Simulation summary

Calculations on tetragonal Ni5PtFeMn (P4/mmm) (-0.5% biaxial strain parallel to (100)) with MACE-MPA-0 (machine-learned potential) yield a strain energy of 0.519 meV atom⁻¹ and a mean biaxial stress (tension positive) of -1.399 GPa.

With DFT-PBE, we obtain for W2TiVO8 (Pmmm) (remark: doubtful) a density of states within about 0.4 eV of the Fermi energy of 0.609 states/eV per atom.

With DFT-PBE, we obtain for 6H-SiC (P63mc) (+1% biaxial strain parallel to (10-10)) an electron band mass of 0.50 mₑ. Experiment gives unstrained SiC (6H, P63mc) an electron mass of 0.61 m_e.

With DFT-PBE, we obtain for rhombohedral AlGaAsSb (R3m) (-2% biaxial strain parallel to (0001)) a lattice parameter a of 4.138 Å, a cell parameter along the c axis of 20.96 Å, a crystal density of 4.701 g/cc, a mean nearest-neighbour (NN) spacing of 2.528 Å, a minimum first-shell coordination distance d_min of Sb of 2.599 Å and a distance from antimony to the furthest atom in its first coordination sphere of 2.688 Å.

With PET-OMat-S (machine-learned potential), we obtain for orthorhombic Al2GaN3 (C222) (+2% biaxial strain parallel to (100)) a mean atomic volume of 11.2 A^3/atom.

Calculations on orthorhombic AlB3N3P (Pmm2) with PET-OMat-S+D3(BJ) (machine-learned potential) yield a lowest ω_opt(Γ) (< 0 if imaginary) of 31.31 cm^-1.

Calculations on Ni4SiGe3 (Pmn21) with DFT-PBEsol yield a mean atomic volume of 12.8 A^3/atom.

Calculations on hexagonal AgAu (P-6m2) with DFT (LDA) yield a ⟨v_F⟩ of 12.90 10⁵ m/s, a G_VRH of 36.11 GPa, an E_VRH of 100.7 GPa, a Poisson's ratio (Hill) of 0.394, a longitudinal sound speed in the polycrystalline material of 3.666 km s⁻¹ and a transverse wave speed c_T in a polycrystalline solid of 1.531 km s⁻¹.

With DFT-PBEsol, we obtain for tetragonal CdLi2GeSe4 (I-42m) a theoretical minimum direct energy gap of 1.224 eV. Experimentally, CdLi2GeSe4 (Pna21) has a band gap of 2.5 eV (powder, diffuse reflectance).

Calculations on 2H delafossite AlAuO2 with DFT-PBEsol (remark: without LO-TO splitting) yield a highest optical phonon frequency at Γ of 774 cm^-1.

Calculations on tetragonal TiHfPb2O6 (P4/mmm) (at p = 10 GPa) with DFT-PBE yield a mean atomic volume of 12.8 A^3/atom.

With HSE06@PBE, we obtain for monoclinic GeSi2O6 (C2) (uniaxially strained by -2.4% along [001]) a theoretical minimum direct energy gap of 6.702 eV.

With DFT (r2SCAN), we obtain for monoclinic ordered Sn0.6Si0.4 (Cm) (-2% biaxial strain parallel to (001)) a distance from tin to the furthest atom in its first coordination sphere of 2.830 Å and a strain along the (001) plane normal of 1.377 %.

With PET-MAD-S 1.6 (machine-learned potential), we obtain for monoclinic Al2GaInSb4 (Pm) (remark: without LO-TO splitting) a highest optical phonon frequency at Γ of 314 cm^-1.

With GLLB-SC, we obtain for zinc-blende AlAs (F-43m) (+1.5% biaxial strain in the (001) plane) a theoretical minimum direct energy gap of 2.851 eV. As measured, unstrained AlAs (F-43m) has a smallest direct gap of 3.1 eV (0 K, at zone centre).

With DFT (LDA), we obtain for hexagonal ordered W0.5Mo0.5O2 (P-6m2) (uniaxially strained by +1% along [1-100]) a strain energy of 1.586 meV atom⁻¹ and a uniaxial tensile stress (negative in compression) of 4.704 GPa.